First-principles data

With PBEsol, we obtain for TiTa<sub>5</sub>C<sub>3</sub> [#156] a lowest ω<sub>opt</sub>(Γ) (< 0 if imaginary) of -26.95 cm^-1.
Calculations on Ni<sub>2</sub>LaP<sub>2</sub> [#139] with BEEF-vdW yield a DOS within ~0.2 eV of E<sub>F</sub> of 0.401 states/eV per atom.
Calculations on K2TeO4 [I4/mmm] with PBEsol yield a bulk modulus K of 70 GPa.
Calculations on Cu<sub>3</sub>ZrS<sub>4</sub> [#215] with WC (remark: doubtful: the average over energy may be far from the value at the Fermi level itself, and can even change the other way) yield a DOS within ~0.2 eV of E<sub>F</sub> of 1.032 states/eV per atom.
Calculations on CaZnSi [I41md] with r2SCAN yield a ρλ along the c-axis of 77.76 10⁻¹⁶ Ω m².
With DD-RSH-CAM, we obtain for Ta<sub>2</sub>MgO<sub>6</sub> [#44] a calculated E<sub>gap</sub> of 5.66 eV. When Ta2MgO6 (P42/mnm) is measured, the band gap is 4.28 eV (absorption edge in optical transmission).
Calculations on ScO2 [P-1] (+3% uniaxial strain along [001], other dimensions held) with PBEsol yield a calculated E<sub>gap</sub> of 0.00 eV.
With r2SCAN, we obtain for AlCd<sub>4</sub>Ir<sub>4</sub>B [#12] a formation energy per atom of -0.21 eV/atom.
Calculations on Ru<sub>4</sub>Sr<sub>2</sub>Si<sub>2</sub>AsP [#38] with PBEsol (remark: doubtful: it relaxed to a cell whose proportions differ from the given one's by over 8%) yield a V/N of 17.7 Å3/atom.
With OFR2, we obtain for Al<sub>2</sub>NiPtTi<sub>2</sub> [#187] a formation energy per atom of -0.71 eV/atom.
Calculations on Al<sub>3</sub>InN<sub>4</sub> [#6] (+2% biaxial strain in the (010) plane) with PBEsol yield a strain energy per atom of 10.44 meV/atom and a mean biaxial stress (tension positive) of 7.192 GPa.
Calculations on CsBrF<sub>2</sub> [#58] (+0.5% biaxial strain in the (010) plane) with r2SCAN yield a longest F bond length in the first coordination shell of 1.973 Å and a perpendicular strain ε<sub>⊥</sub> along the (010) normal of -0.422 %.
With PBEsol, we obtain for Pd<sub>2</sub>K<sub>4</sub>S<sub>3</sub>O<sub>3</sub> [#8] an isotropic aggregate V<sub>S</sub> of 2.060 km s⁻¹ and a Debye temperature Θ<sub>D</sub> from the average sound velocity of 257.1 K.
Calculations on Ga<sub>4</sub>GeSb<sub>2</sub>Te [#121] with HSE06 yield a V/N of 27.9 Å3/atom.
Calculations on Al<sub>2</sub>GaP<sub>3</sub> [#71] with PBEsol yield a formation energy per atom of -0.26 eV/atom.
With PET-MAD-S 1.6+D3(BJ) (machine-learned potential), we obtain for In5PAs3Sb [Imm2] a Voigt–Reuss–Hill shear modulus of 24.21 GPa, a VRH Young's modulus of 63.53 GPa, a Poisson's ratio ν<sub>H</sub> in the Hill approximation of 0.312, an empirical-model Hv of 3.656 GPa, a longitudinal acoustic velocity (polycrystalline average) of 4.005 km s⁻¹ and an isotropic aggregate V<sub>S</sub> of 2.095 km s⁻¹.
Calculations on La4Ga2Al [R-3m] with PBEsol yield a lowest ω<sub>opt</sub>(Γ) (< 0 if imaginary) of 51.12 cm^-1.
Calculations on SrInAlGe2 [P3m1] with PET-OMAD-S (machine-learned potential) (remark: without LO-TO splitting) yield a highest phonon wavenumber at q = 0 (without LO–TO splitting) of 254 cm^-1.
Calculations on CrZnAl2 [I-4m2] with r2SCAN (remark: doubtful: a missing or small moment may come from starting with too little spin, or none) yield a DOS within ~0.2 eV of E<sub>F</sub> of 0.203 states/eV per atom and a Fermi velocity averaged over the Fermi surface of 1.696 10⁵ m/s.
Calculations on CuNi [#141] with BLYP yield a V/N of 11.8 Å3/atom.
With PET-OMat-S (machine-learned potential), we obtain for Ni<sub>3</sub>Ge [#194] (+2.4% uniaxial strain along [1-100], other dimensions held) a lowest ω<sub>opt</sub>(Γ) (< 0 if imaginary) of 14.78 cm^-1.
Calculations on In<sub>2</sub>Ga<sub>3</sub>AsBi<sub>4</sub> [#160] with PBEsol (remark: doubtful: the k-mesh, or the interpolation on it, may be too coarse; metallic, and in good metals electrons carry most of the heat; the lattice part leaves out scattering by electrons, so may be too high) yield an isotropic average of the lattice thermal conductivity tensor at room temperature of 2.206 W/(m·K), a κ<sub>lat</sub> ⊥ c at room temperature of 2.616 W/(m·K), a c-axis component of the lattice thermal conductivity tensor at room temperature of 1.385 W/(m·K) and an isotropic average of the lattice thermal conductivity tensor at room temperature in the absence of isotopic disorder of 2.211 W/(m·K).
With HSE06, we obtain for Cr<sub>2</sub>CaAs<sub>2</sub> [#164] (remark: not the ground state) a bulk modulus K of 62 GPa.
Calculations on Y2Sc2Se3S [Pm] with r²SCAN+rVV10 yield a DOS within ~0.2 eV of E<sub>F</sub> of 0.225 states/eV per atom.
With r2SCAN, we obtain for Co<sub>4</sub>Si<sub>3</sub>Ge<sub>5</sub> [#215] a DOS within ~0.4 eV of E<sub>F</sub> of 0.406 states/eV per atom, an ω<sub>max</sub>(Γ) of the simulation cell of 312.1 cm^-1 and a formation energy referenced to the Fm-3m phases of CoSi<sub>2</sub> and CoGe<sub>2</sub> of 41.47 meV/atom.
With DD-r²SCANH, we obtain for ZnMgCdSSe<sub>2</sub> [#9] (-0.75% uniaxial strain along [010]) a calculated E<sub>g</sub> (direct) of 3.311 eV.
Calculations on Ir<sub>3</sub>Ti<sub>2</sub>Mg [#123] with PBEsol yield a bulk modulus K of 182 GPa.
Calculations on CrP<sub>2</sub> [#194] with HSE06 yield a formation energy per atom of -0.03 eV/atom.
Calculations on Sn3GeSi [R3m] with MS-B86bl yield a V/N of 29.8 Å3/atom.
Calculations on Zn<sub>3</sub>BeTe<sub>4</sub> [#215] (+1.5% biaxial strain in the (001) plane) with HSE06 yield a calculated E<sub>gap</sub> of 2.55 eV.
With PBEsol+D3, we obtain for Cs<sub>2</sub>TeCl<sub>4</sub>IBr [#107] a formation energy per atom of -1.62 eV/atom.
With PBEsol, we obtain for Na2MgHgF6 [R3] (remark: without LO-TO splitting) a highest phonon wavenumber at q = 0 (without LO–TO splitting) of 447 cm^-1.